Computed values

## rhombohedral Cu2LiSc4Zn in R-3m, no. 166
GGA-PBEsol results
elastic constant C33: 133.2 GPa
elastic constant C44: 30.99 GPa
Poisson's ratio (Hill average): 0.296
longitudinal speed of sound in a polycrystal: 5.255 km/s
transverse speed of sound in a polycrystal: 2.827 km/s
elastic Debye temperature: 361.8 K

## Co5Ni2 in C2/m
SevenNet-0 (machine-learned potential) results
remark: without LO-TO splitting
highest zone-center phonon: 256 cm-1

## rhombohedral Co3MoNb2 in R-3m, no. 166
r²SCAN results
calculated band gap: 0.0 eV

## hexagonal GaGe2Ru3 in P-6m2, no. 187
r2SCAN+SOC results
density of states within about 0.4 eV of the Fermi level: 1.119 states/eV per atom

## Nb2SnReSe8 in Cm, +0.75% uniaxial strain along [010]
PBEsol+DMFT results
largest lasting moment of a d shell in the paramagnet: 0.168 μB
largest instantaneous moment of a d shell: 1.705 μB
mass enhancement of the quasiparticles: 1.094

## trigonal AlNi4Ti2Zn in P-3m1, no. 164
GGA-PBEsol results
elastic constant C33: 272.6 GPa
elastic constant C44: 37.82 GPa
Poisson's ratio (Hill average): 0.356
longitudinal speed of sound in a polycrystal: 5.962 km/s
transverse speed of sound in a polycrystal: 2.820 km/s
elastic Debye temperature: 403.3 K

## rhombohedral Ag3Al3Ni in R3m, no. 160
GGA-PBEsol results
volume: 15 Å³/atom

## monoclinic S3Zr2 in C2/m, no. 12
SevenNet-0 (machine-learned potential) results
volume: 21 Å³/atom

## trigonal BaIO6Y in P312, no. 149
GGA-PBEsol results
volume: 17 Å³/atom

## tetragonal germanium in P43212, no. 96, -1.5% biaxial strain in the (100) plane
TASK results
onset of strong absorption (10 per μm): 1.749 eV
reflectance at 589 nm: 53.16 %
refractive index at 589 nm: 6.039
extinction coefficient at 589 nm: 1.425
refractive index at 193 nm: 1.040
extinction coefficient at 193 nm: 2.693
experiment: unstrained Ge (diamond, Fd-3m): refractive index = 4 (298 K)

## monoclinic Al4GaN2P4Sb in Cm, no. 8
HSE results
calculated smallest direct gap: 1.642 eV

## trigonal Hf2S5TeV in P3m1, no. 156, on the lattice of Hf2TaS5Te
r²SCAN results
calculated band gap: 0.0 eV

## triclinic C16H30Si2 in P-1, no. 2, at 2 GPa
r2SCAN+D3(BJ) results
lattice constant a: 5.828 Å
lattice constant c: 8.574 Å
density: 1.240 g/cm³
mean distance to the nearest neighbour: 1.148 Å
shortest distance from Si to its first shell of neighbours: 1.862 Å
longest distance from Si to its first shell of neighbours: 1.878 Å
experiment: C16H30Si2 (P-1): a = 6.363, b = 8.963, c = 9.157 Å (single crystal, 178 K, single-crystal X-ray diffraction, on the paper's own axes)

## 1T-tantalum(IV) sulfide in P-3m1, no. 164
BEEF-vdW results
density of states within about 0.2 eV of the Fermi level: 0.530 states/eV per atom
mean Fermi velocity: 4.972 10⁵ m/s
shear modulus (Hill average): 21.57 GPa
Young's modulus (Hill average): 52.86 GPa
elastic constant C11: 152.7 GPa
elastic constant C12: 31.60 GPa

## monoclinic CoSc5 in C2/m, no. 12, -0.5% biaxial strain in the (001) plane
r²SCAN results
lattice constant a: 11.03 Å
lattice constant b: 3.261 Å
lattice constant c: 7.721 Å
density: 3.656 g/cm³
mean distance to the nearest neighbour: 2.764 Å
shortest distance from Co to its first shell of neighbours: 2.604 Å

## LiNaPb2Cl6 in R3, R3 order with 38% unlike pairs
PET-OMAD-S (machine-learned potential) results
energy relative to the R3 order with 100% unlike pairs: 15.30 meV/atom

## rhombohedral CF2Sc2 in R-3m, no. 166, +2.25% shear strain between [11-20] and [0001]
r2SCAN+D3(BJ) results
remark: doubtful
hole mass (harmonic mean over directions): 1.072 m_e

## orthorhombic AlBaGa2Zn in Imm2, no. 44
HSE results
elastic Debye temperature: 302.3 K

## trigonal Al3Ge2O14Sr3Ta in P321, no. 150, on the lattice of Sr3Ga3Ge2TaO14
DD-RSH-CAM results
calculated smallest direct gap: 7.874 eV

## MnRu in Imma
optB86b-vdW results
magnetic moment: 1.6 μB/atom

## NbAg in P4/mmm
MACE-MPA-0 (machine-learned potential) results
volume: 18 Å³/atom

## monoclinic AgAuS8V4 in Cm, no. 8, at 4.5 GPa
LDA results
density of states within about 0.4 eV of the Fermi level: 0.571 states/eV per atom

## tetragonal AlKO4Si in I-4, no. 82, -1.5% biaxial strain in the (001) plane
mBEEF results
calculated band gap: 5.5 eV

## MgPd3 in Pmmn, at 12 GPa
GGA-PBEsol results
volume: 14 Å³/atom

## triclinic C6H4BrPO2 in P1, no. 1, at 2 GPa
r2SCAN+D3(BJ) results
hole mass (harmonic mean over directions): 1.992 m_e

## Si7GeSn6 in Imm2, at 8 GPa
GGA-PBEsol results
volume: 23 Å³/atom

## rhombohedral BInN2 in R3m, no. 160
PET-OMAD-S (machine-learned potential) results
remark: without LO-TO splitting
highest zone-center phonon: 1148 cm-1

## tetragonal CGa2Lu4 in I4/mmm, no. 139
mBEEF results
density of states within about 0.2 eV of the Fermi level: 0.334 states/eV per atom

## tetragonal Al4Co2NiRu in P4/mmm, no. 123, +1.2% biaxial strain in the (100) plane
r²SCAN results
remark: doubtful
volume: 12 Å³/atom

## orthorhombic Lu2O7TaY in Cmcm, no. 63, +2.25% biaxial strain in the (001) plane, other dimensions held
HSE results
calculated band gap: 5.1 eV

## PbCdSSe in P2/m
r²SCAN results
volume: 25 Å³/atom

## MgMnCoPt in F-43m
rMS-RPBEl results
volume: 14 Å³/atom